DFT results

When Ti2Nb3Co5 [P4/mmm] is calculated with PET-OMat-S (machine-learned potential), the volume is 13.7 Å³/atom.
When Ti5Ta4Ir [P4/mmm, #123] is calculated with DFT-PBEsol, the volume is 16.3 Å³/atom.
When L10 PtFe is calculated with DFT-PBEsol (remark: not the ground state), the volume is 13.4 Å³/atom. As measured, it has a volume of 13.80 Å³/atom (diffraction).
When MgPb3S2SeTe [I4mm, #107] ([110] axis strained uniaxially by -0.8%) is calculated with CHGNet 0.3.0 (machine-learned potential), the volume is 28.9 Å³/atom.
We ran r2SCAN+D4 on Ag5PO4Te [P4/nmm, #129] and found that its volume is 16.1 Å³/atom.
When open-framework Si (Si24) [Cmcm, #63] ([001] axis strained uniaxially by +1.6%) is calculated with DFT-PBEsol, the volume is 21.9 Å³/atom. Experimentally, unstrained Si (Fd-3m) has a volume of 20.02 Å³/atom (diffraction).
We ran DFT-PBEsol on Ru2Rh4Ni5 [P-1] and found that its volume is 12.1 Å³/atom.
We ran HSE06+D3(BJ) on C10H16N2O3Te4 [C2/c, #15] and found that its volume is 12.6 Å³/atom.